{"compound": "Cd3Mg2Se4Te", "space_group": "Cm", "method": "PBE", "remark": "doubtful", "m_h* (harmonic average over directions) [m0]": 0.315}
{"compound": "Zr2Pt2SSe7", "space_group": "P3m1", "method": "PBE+D3(BJ)", "electronic DOS in a window of about ±0.4 eV centered on the Fermi energy [states/eV per atom]": 0.191}
{"compound": "LiAg2Sn", "space_group": "Fm-3m", "system": "in the unit cell of LiPd2Sn", "method": "r2SCAN", "mean distance to the closest neighbouring atom [Å]": 2.727, "avg. NN distance at the Ag site (8 neighbors) [Å]": 2.727}
{"compound": "hcp Co", "space_group": "P63/mmc", "system": "-1.5% biaxial strain in the (0001) plane", "method": "MEAM (force field)", "volume per atom [Å³ per atom]": 10.8, "lab value": "unstrained Co (P63/mmc): volume = 11.08 Å³/atom (diffraction)"}
{"compound": "3C-carborundum", "space_group": "F-43m", "system": "+1.5% isotropic strain within the (001) plane", "method": "PBEsol", "volume per atom [Å³ per atom]": 10.6, "lab value": "unstrained SiC (F-43m): volume = 10.35 Å³/atom (diffraction)"}
{"compound": "Co4C2AsCl", "space_group": "P-6m2", "system": "under 2 GPa pressure", "method": "r2SCAN", "volume per atom [Å³ per atom]": 10.7}
{"compound": "vacancy-ordered double perovskite cesium hexachlorotungstate(IV)", "method": "r2SCAN", "K_0 [GPa]": 13}
{"compound": "HgHfCO", "space_group": "P3m1", "method": "PBEsol", "lowest zone-center optical phonon frequency (negative if imaginary) [cm-1]": -36.42}
{"compound": "Mg3Sc", "space_group": "P63/mmc", "method": "PBE", "volume per atom [Å³ per atom]": 25.8}
{"compound": "boehmite (HAlO2)", "space_group": "Cmc21", "system": "+0.8% isotropic strain within the (010) plane", "method": "mBJ", "theoretical smallest valence-to-conduction band gap at the same k-point [eV]": 7.653}
{"compound": "InGaAsSb", "space_group": "P3m1", "system": "+1% isotropic strain within the (0001) plane", "method": "PBE", "a [Å]": 4.415, "c-axis length [Å]": 7.231, "volumetric mass density [g/cm³]": 5.187, "mean distance to the closest neighbouring atom [Å]": 2.668, "smallest first-neighbour distance of antimony [Å]": 2.701, "longest Sb–neighbour distance in the first coordination sphere [Å]": 2.792}
{"compound": "HfZr3TiN5", "space_group": "Cm", "system": "under uniaxial strain of +2.4% in the [001] direction", "method": "r2SCAN", "electronic DOS in a window of about ±0.2 eV centered on the Fermi energy [states/eV per atom]": 0.365, "strain energy [meV atom⁻¹]": 6.758, "uniaxial normal stress (compression negative) [GPa]": 8.010}
{"compound": "strontium zirconium trioxide", "space_group": "Amm2", "method": "PBE", "volume per atom [Å³ per atom]": 14.6, "lab value": "SrZrO3 (Pnma): volume = 13.79 Å³/atom (diffraction)"}
{"compound": "WSeTe", "system": "two-dimensional crystal", "method": "LDA", "lowest zone-center optical phonon frequency (negative if imaginary) [cm-1]": 141.4}
{"compound": "Hf3MoS8", "space_group": "P-3m1", "method": "LDA (VWN)", "electronic DOS in a window of about ±0.4 eV centered on the Fermi energy [states/eV per atom]": 0.257}
{"compound": "Hf2TaNbC4", "space_group": "C2/m", "system": "applied [010]–[100] shear of +1.12%", "method": "r2SCAN", "mean distance to the closest neighbouring atom [Å]": 2.251, "smallest first-neighbour distance of tantalum [Å]": 2.233, "longest Ta–neighbour distance in the first coordination sphere [Å]": 2.253}